Calculated properties

| compound | space group | system | theory | remark | result | experimental value |
|---|---|---|---|---|---|---|
| InNiPtY | P6<sub>3</sub>mc | - | HSE06 | - | electronic density of states near the Fermi level (within about 0.4 eV) 0.477 states/eV per atom | - |
| Y3PSbAs | P4/mmm | 1 + 1 superlattice | MN12-SX | - | calculated VBM–CBM gap 0.00 eV | - |
| ordered NaSrZn<sub>0.5</sub>Hg<sub>0.5</sub>Bi | P-4m2 | superlattice with a 1 + 1 repeat | HSE06 | - | hole conductivity effective mass (directional harmonic mean) 0.207 m0 | - |
| PbZrO3 | Amm2 | - | PBEsol | - | volume 14.4 Å^3/atom | volume = 14.36 Å³/atom (diffraction) |
| Rh<sub>2</sub>HfAsP | P3m1 | superlattice with a 3 + 3 repeat | PBEsol | - | volume 16.1 Å^3/atom | - |
| ZrSeHI | - | 2D form, parallel-stacked bilayer, Se on top of H | rev-vdW-DF2 | doubtful | CBM depth below vacuum 2.89 eV | - |
| ZnPbSeTe | - | 2D form, bilayer, 180° twist, Se on top of Te | LDA | doubtful | IP 5.61 eV | - |
| AgAuP2O4 | Pm | 1 + 1 superlattice | rev-vdW-DF2 | - | calculated VBM–CBM gap 0.30 eV | - |
| GdAl2 | Fd-3m | - | PBEsol | - | electronic density of states near the Fermi level (within about 0.4 eV) 0.623 states/eV per atom; spin polarization near E<sub>F</sub> -24.28 %; largest local spin magnetic moment μ<sub>spin</sub> 6.926 Bohr magnetons | - |
| Pt<sub>3</sub>Rb<sub>2</sub>Se<sub>4</sub> | Fmmm | - | optB88-vdW | - | calculated VBM–CBM gap 0.81 eV | - |
| ordered Fe<sub>2</sub>In<sub>0.5</sub>Ga<sub>0.5</sub> | P-3m1 | superlattice with a 1 + 1 repeat | LDA | - | calculated VBM–CBM gap 0.00 eV | - |
| Mo2IrCo | P4/mmm | - | PET-OMat-S (machine-learned potential) | - | formation energy from the elements -0.13 eV per atom | - |